| compound | symmetry | case | method | remark | result | experiment |
|---|---|---|---|---|---|---|
| HgSb2SeSCl2 | Cm, monoclinic | - | GGA-PBEsol | - | theoretical E_g (direct) 0.845 eV | - |
| BeCu2GeS4 | I-4, tetragonal | - | SOGGA | - | orientationally averaged effective hole mass (harmonic average) 0.431 m_0; median photon energy of the optical transitions 4.757 eV | - |
| WTaMoRu5 | Cm | - | GGA-PBEsol | - | lattice parameter a 8.832 Å; lattice constant b 5.557 Å; c 6.444 Å; density 13.92 g/cm³; mean nearest-neighbor separation 2.601 Å; conventional unit-cell parameter β 133.2 ° | - |
| AgZn2GaO4 | C2, monoclinic | - | r²SCAN | - | density 6.091 g/cm³; mean nearest-neighbor separation 1.951 Å | - |
| NbMnAl | P63/mmc, hexagonal | - | LDA | - | E_f -0.12 eV/atom | - |
| UPb3 | P4/mmm | - | WC | - | density of states N(E) averaged over approximately E_F ± 0.4 eV 1.861 states/eV per atom; largest local magnetic moment (spin contribution) 2.306 μ_B | UPb3 (Pm-3m): ordered moment = 1.7 μB (for U, roughly) |
| ScOF | R-3m | - | GGA-PBEsol | - | density 4.135 g/cm³; mean nearest-neighbor separation 2.150 Å; lattice parameter a 3.532 Å; c 17.84 Å; average distance from the Sc site to its 8 nearest neighbors 2.194 Å | - |
| HgZn3S2Se2 | R3m | +1% biaxial strain in the (0001) plane | GGA-PBEsol | - | volume 22.5 Å³/atom | - |
| Na2AuGaF6 | C2/m, monoclinic | - | PET-MAD-S 1.6 (machine-learned potential) | - | polycrystalline shear modulus in the Voigt-Reuss-Hill approximation 17.90 GPa; aggregate Young's modulus Y (VRH) 46.63 GPa; polycrystalline Poisson's ratio ν (Hill average) 0.303; aggregate compressional wave velocity V_P 3.558 km/s; polycrystalline transverse sound velocity 1.893 km/s; Θ_D (elastic) 260.1 K | - |
| MnFe4Al3 | P4/mmm, tetragonal | -2% uniaxial strain along [001] | GGA-PBEsol | doubtful: the run may have ended in a false, metastable or unconverged electronic or spin state | density of states N(E) averaged over approximately E_F ± 0.2 eV 1.163 states/eV per atom; spin polarisation in the vicinity of the Fermi level 17.94 %; E_MCA (positive: easy axis, negative: easy plane) 0.005 meV per atom; volumetric magnetocrystalline anisotropy K_mc (positive for easy axis, negative for easy plane) 0.073 MJ/m³; element-resolved orbital moment for the most magnetic element 0.015 μ_B | - |
| Co2TiCu2 | R-3m, rhombohedral | - | r²SCAN | doubtful: it includes the strain energy of another functional's geometry | E_f 0.16 eV/atom | - |
| ZnIn2GeO6 | R3, rhombohedral | -2.4% uniaxial strain along [0001], other dimensions held | GW (G₀W₀@r2SCAN) | - | theoretical E_g (direct) 3.641 eV | - |
| Li2ThBi2 | P-3m1, trigonal | - | PET-OMat-S (machine-learned potential) | - | elastic stiffness constant C44 18.29 GPa; polycrystalline Poisson's ratio ν (Hill average) 0.232; aggregate compressional wave velocity V_P 2.910 km/s; polycrystalline transverse sound velocity 1.719 km/s; Θ_D (elastic) 185.1 K | - |
| C5H5N3O | P-1, triclinic | at 8 GPa | vdW-DF | - | theoretical E_g (direct) 2.026 eV | - |
| Ge2SnS3 | P-3m1, trigonal | - | PET-MAD-S 1.6 (machine-learned potential) | - | elastic stiffness constant C44 52.23 GPa; polycrystalline Poisson's ratio ν (Hill average) 0.250; aggregate compressional wave velocity V_P 4.699 km/s; polycrystalline transverse sound velocity 2.714 km/s; Θ_D (elastic) 322.6 K | - |
| Fe6GaMg | P4/mmm, tetragonal | - | GGA-PBEsol | - | elastic stiffness constant C13 141.9 GPa; elastic stiffness constant C33 170.8 GPa; elastic stiffness constant C44 125.8 GPa; largest local magnetic moment (spin contribution) 2.505 μ_B; polycrystalline Poisson's ratio ν (Hill average) 0.337 | - |
| W3Se4STe | Cm, monoclinic | - | r2SCAN+D3(BJ) | - | theoretical electronic band gap 1.06 eV | - |
| Ti4S5Te3 | Pm, monoclinic | - | PET-MAD-S 1.6 (machine-learned potential) | doubtful: it includes the strain energy of another functional's geometry | E_f -1.29 eV/atom | - |
| Co3Pd | P63/mmc | spins alternating (0001) planes | PBEsol+SOC | doubtful: it includes the strain energy of another functional's geometry | total energy with respect to the ferromagnetically initialised solution 297.9 meV per Co atom | - |
| Ta3C4 | Immm, orthorhombic | - | BEEF-vdW | doubtful: the cell's symmetry or starting geometry may have kept it from a lower structure | volume 10.5 Å³/atom | - |
| Ba2CoZnO2S2 | P3m1, trigonal | - | TPSS | - | largest local magnetic moment (spin contribution) 2.218 μ_B | - |
| YSc2AlN4 | C2/m, monoclinic | +2% biaxial strain in the (010) plane, other dimensions held | r²SCAN | - | electron band mass 0.34 m_0 | - |
| SrBi4O6Br2 | I4/mmm, tetragonal | - | r2SCAN+D3(BJ) | - | theoretical electronic band gap 0.00 eV | - |
| La4Y2Ge3Se3 | Cm, monoclinic | - | PET-OMAD-S (machine-learned potential) | - | volume 27.4 Å³/atom | - |